Calculations on Hf3P2 in Pnma, no. 62 with DFT-r2SCAN yield a V/N of 18 Å³/atom. As measured, it has a volume of 17.84 Å³/atom (293 K, diffraction).